Calculations on Nb3Cr (Fm-3m, cubic) with r²SCAN-L yield a calculated band gap of 0.00 eV. With HSE, we obtain for neutral antisite copper on the tin sublattice in Pd2CuSn (P4/mmm, tetragonal) (32-atom cell) an electronic DOS in a window of about ±0.4 eV centered on the Fermi energy of 0.322 states/eV per atom. With r²SCAN, we obtain for A15 Nb3Al (Pm-3n) an a-axis lattice constant of 5.179 Å, a crystallographic density Dx of 7.309 g/cm³, an average nearest-neighbour interatomic distance of 2.666 Å and an Al–neighbour distance averaged over the 12 closest atoms of 2.895 Å. In experiments on Nb3Al (Pm-3n), a = 5.187 Å (experimental column of Table I) and the density is 7.272 g/cm³ (X-ray). Calculations on a slab model of the (11-20) surface of HfTe (about 7 Å thick) with HSE yield a calculated direct gap Eg,dir of 0.267 eV. Calculations on the (11-20) surface of CoNi5 (P-6m2) (7.3 Å film) with GGA-PBEsol yield a surface energy γ of 2.75 J/m2. Calculations on the (001) surface of Pb2PdCl6 (P21/c) (8.1 Å film) with HISS+SOC yield a valence band maximum below the vacuum level of 8.08 eV. Calculations on a hydrogen substitutional on oxygen (4-fold site) in trizinc divanadate (Zn3V2O8) (Cmce, orthorhombic) (1 in 16) with HSE (remark: doubtful: it includes the strain energy of another functional's geometry) yield a substitutional energy of 4.47 eV. With DFT-LDA, we obtain for PdTi2Ge2 (P4/mbm) (remark: doubtful: it includes the strain energy of another functional's geometry) a ΔEf of -0.68 eV/atom. With r²SCAN, we obtain for a (11-20) slab of In3GaPSb3 (R3m, rhombohedral) (4.4 Å film) an average nearest-neighbour interatomic distance of 2.616 Å, a slab thickness between the outermost nuclei of 3.158 Å and a shortest interatomic distance of 2.493 Å. With vdW-DF, we obtain for a (110) slab of Ta3WMo2 (P4/mmm, tetragonal) (9.0 Å film) a work function Φ of 4.21 eV. With r²SCAN, we obtain for neutral antisite chromium on the yttrium sublattice in Y2CrMnO6 (P2_1/c, monoclinic) (40-atom cell) (remark: not the ground state) a calculated largest energy gap near the Fermi level of 0.509 eV and a calculated E_LUMO − E_HOMO of 0.509 eV. Calculations on a nickel substitutional on palladium in MgPt5Pd2 (C2/m, monoclinic) (1 in 8) with AM05 yield an electronic DOS in a window of about ±0.4 eV centered on the Fermi energy of 1.048 states/eV per atom. With HSE, we obtain for CsRbPdS2 (Imm2, orthorhombic) a calculated largest energy gap near the Fermi level of 2.202 eV and a calculated E_LUMO − E_HOMO of 2.202 eV. With r²SCAN, we obtain for a (111) slab of Na2PdH6 (Fm-3m, cubic) (12.5 Å film) a surface energy γ of 0.21 J/m2. With r²SCAN, we obtain for a lead substitutional on tin in hexagonal Ti3Sn (16.7% Pb) an electronic DOS in a window of about ±0.4 eV centered on the Fermi energy of 1.125 states/eV per atom. With r²SCAN+SOC, we obtain for Sb substituting for Te (site 3 of 6) in Cd4Hg3SeTe6 (P1) (1 in 12) a substitutional energy of 1.35 eV.